Computed values

[PBEsol] Fe2C (001) surface (Pnnm), 4.2 Å slab: calculated band gap = 0.00 eV
[mBJ] PtRb2I6 (Fm-3m): calculated band gap = 0.84 eV [measured: band gap 1.33 eV (powder)]
[LDA+U] Ba2ZrTiO6 (P4mm): calculated band gap = 2.61 eV [measured: Ba2ZrTiO6 (alloy, Pm-3m): band gap 3.3 eV (diffuse reflectance)]
[HSE06] ordered Mg0.5Zn0.5O, (001) thin film, ~11 Å thick, outermost Zn replaced by Hg: calculated band gap = 0.80 eV
[PBE0@PBE] ordered Cd0.5Zn0.5Se0.75Te0.25 (010) surface (Cm), 8.4 Å slab: calculated band gap = 3.14 eV
[r²SCAN] Ba2N (11-20) surface (R-3m), 11.8 Å slab: calculated band gap = 0.00 eV [measured: bulk Ba2N (R-3m): band gap 0 eV (metallic, no gap)]
[HSE06+D3(BJ)] GaIn2As3 (11-20) surface (P3m1), 8.4 Å slab: calculated band gap = 1.64 eV
[HSE06@PBE] ordered Cs0.5K0.5HF2 (100) surface (I422), 5.9 Å slab (remark: doubtful: the cells may differ in a second way, such as a distortion that only some of them made, so their differences needn't come from the stated change): calculated band gap = 8.56 eV
[PBEsol] In3Ga2P3As2 (R3m) (remark: doubtful: the gap is so narrow that the bands may be crossed or inverted): calculated band gap = 0.06 eV
[LDA] ordered Sn0.5Ge0.5Se (Pmn21): calculated band gap = 0.37 eV
[LDA] ZnSe, (11-20) thin film, ~8 Å thick, outermost Se replaced by S: calculated band gap = 2.28 eV
[PBEsol] Al7Mg (11-20) surface (R-3m), 4.3 Å slab: calculated band gap = 0.00 eV
[PBEsol] VTiO4 (010) surface (Cmmm), 6.5 Å slab: calculated band gap = 0.00 eV
[HSE06+D3(BJ)] Na2BiSbO6 (R3): calculated band gap = 3.13 eV
[PBEsol] SnSi3 (P2/m), (100) surface, 5.7 Å film, hydrogen-capped: calculated band gap = 1.22 eV
[r²SCAN] ordered In0.5Ga0.25Al0.25N (Pm): calculated band gap = 1.32 eV